DFT results

Nb$_{5}$Mo$_{7}$Pt$_{2}$Al$_{2}$ [Pm, No. 6], neutral Al vacancy defect (Vac$_{\mathrm{Al}}$) (next to 7 Mo and 5 Nb), 32-atom host supercell, chemical potentials taken from the elemental phases | r2SCAN+SOC (remark: doubtful: it includes the strain energy of another functional's geometry) | energy of formation 4.26 eV
Sb4S3Te3 [P2/m], sheet, 1 layer | LDA (remark: doubtful: it includes the strain energy of another functional's geometry) | heat of formation -0.15 eV/atom
In$_{3}$GaP$_{4}$(100) [I$\bar{4}$2m, No. 121], 5.8 Å thick layer | HSE06 | calculated minimum direct band gap 1.577 eV; vs observed: In0.75Ga0.25P (P63mc): band gap 1.6 eV (nanostructure, 10 K, photoluminescence assigned to band-to-band emission)
Hf2ZrS4Se2 [P3m1], I substituting for Se (next to 3 Hf), 1 in 8 | DD-r2SCANH (remark: doubtful) | total spin magnetic moment of the cell 0.500 μ_B | largest local spin magnetic moment μ$_{spin}$ 0.065 μ_B
Ni$_{2}$AuInSb [P3m1, No. 156], neutral native Ni interstitial (Ni$_{\mathrm{i}}$), calculated in a cell of 45 atoms | r2SCAN | largest atomic shift in the host crystal 0.124 Å
Ba$_{5}$Ga$_{2}$Bi$_{5}$ [C2/m, No. 12] | PBEsol | near-Fermi-level density of states (DOS, window half-width ≈ 0.4 eV) 0.419 states/eV per atom | Voigt–Reuss–Hill shear modulus 15.88 GPa | polycrystalline Young's modulus (Hill) 40.76 GPa | Poisson's ratio (Voigt–Reuss–Hill average) 0.283 | polycrystalline P-wave velocity 2.706 km s⁻¹ | speed of sound (shear waves, polycrystal) 1.488 km s⁻¹
Hf$_{4}$NiAl(101) [P4/mcc, No. 124], 8.1 Å thick layer | HSE06 | calculated energy band gap 0.00 eV
Ba$_{3}$CuIn [C2/m, No. 12] | HISS | near-Fermi-level density of states (DOS, window half-width ≈ 0.4 eV) 0.822 states/eV per atom
Rb$_{4}$K$_{2}$Fe$_{2}$O$_{5}$ [Cm, No. 8], Al dopant on a Fe site (Al$_{\mathrm{Fe}}$) (site 1 of 2), 1 of 4 replaced | DSH | calculated HOMO-LUMO gap 1.566 eV | total spin magnetic moment of the cell 3 μ_B | largest local spin magnetic moment μ$_{spin}$ 3.751 μ_B
nickel monosilicide, film, in (001) orientation,, thickness ≈ 8 Å, Pt substituted for the outermost Ni | PBEsol | workfunction 4.76 eV
USn3 [Pm-3m], (111) surface, 5.2 Å film | r2SCAN (remark: not the ground state) | spin polarisation of the electronic states near the Fermi level 5.19 %
Au$_{3}$SnBi$_{3}$(0001) [R$\bar{3}$, No. 148], 11.3 Å thick layer | MS-B86bl | workfunction 4.20 eV
BaMgGe [P2$_{1}$3, No. 198] | SevenNet-l3i5 (machine-learned potential) | polycrystalline P-wave velocity 3.733 km s⁻¹ | speed of sound (shear waves, polycrystal) 2.035 km s⁻¹ | Debye temperature from elastic constants 207.2 K
MgCdZn$_{2}$Se$_{4}$ [P3m1, No. 156], Bi dopant on a Zn site (Bi$_{\mathrm{Zn}}$) (site 1 of 2), 1 of 8 replaced | LDA (remark: doubtful: the moment doesn't fit the electron count, so bands are partly filled on this k-mesh) | calculated maximum gap around the Fermi energy 0.520 eV | calculated HOMO-LUMO gap 0.000 eV
Bi$_{5}$SbS$_{3}$Te$_{6}$, neutral S vacancy defect (Vac$_{\mathrm{S}}$) (site 1 of 3) in a sheet, 30-atom host supercell, chemical potentials taken from the elemental phases | LDA (remark: doubtful: it includes the strain energy of another functional's geometry) | energy of formation 1.67 eV
MnIr$_{4}$ [I4/m, No. 87] | BLYP (remark: not the ground state) | net magnetization 0.56 Bohr magnetons per atom
antifluorite dimagnesium germanide(111), 11.0 Å thick layer | LDA (remark: doubtful: it includes the strain energy of another functional's geometry) | surface formation energy 0.70 J/m²
Ir$_{3}$Se$_{2}$Te$_{4}$(110) [C2/m, No. 12], 11.6 Å thick layer | r2SCAN | calculated energy band gap 0.00 eV
Sr$_{3}$AuSn$_{3}$ [P$\bar{1}$, No. 2], neutral Sn vacancy defect (Vac$_{\mathrm{Sn}}$) (next to 1 Au and 1 Sn), 28-atom host supercell, chemical potentials taken from the elemental phases | r2SCAN | energy of formation 1.99 eV
Sr$_{2}$Ag$_{2}$In(101) [P4/mbm, No. 127], 9.4 Å thick layer | PBEsol | surface formation energy 0.67 J/m²
YCoSb2 [P4/nmm], (100) surface, 8.5 Å film | PBEsol+DMFT | calculated energy band gap 0.00 eV
RhNi$_{3}$ [I4/mmm, No. 139] | PBEsol | polycrystalline P-wave velocity 6.127 km s⁻¹ | speed of sound (shear waves, polycrystal) 3.283 km s⁻¹ | Debye temperature from elastic constants 486.4 K
Ge4STe3 [Cm], Sb substituting for Te (site 1 of 4), 1 in 12 | LDA | calculated HOMO-LUMO gap 0.000 eV
Ta$_{2}$V$_{3}$Sn [P6$_{3}$/mmc, No. 194] | r2SCAN+D3(BJ)-ATM | heat of formation -0.09 eV/atom